- BaAuGa (P213): DFT (r2SCAN) calculated band gap including spin-orbit coupling 0.00 eV
- Sr2PtAlO6 (P-1): DFT (r2SCAN) calculated band gap including spin-orbit coupling 0.00 eV
- Ca₄Pt₂Cu (R3̄m): DFT (r2SCAN) calculated band gap including spin-orbit coupling 0.00 eV
- RuPtSb₆ (C2/m): r²SCAN+rVV10 calculated band gap including spin-orbit coupling 0.00 eV
- Ir₂InSi (P2/m): DFT (r2SCAN) calculated band gap including spin-orbit coupling 0.00 eV
- HfGe (Pnma): hybrid DFT (HSE06) calculated band gap including spin-orbit coupling 0.00 eV; vs observed: band gap 0 eV (metallic, no gap)
- Cs₅Pb₂S₄ (C2/m): r²SCAN+rVV10 calculated band gap including spin-orbit coupling 0.00 eV
- Nb₄RhPt₃ (P4/mmm): DFT (r2SCAN) calculated band gap including spin-orbit coupling 0.00 eV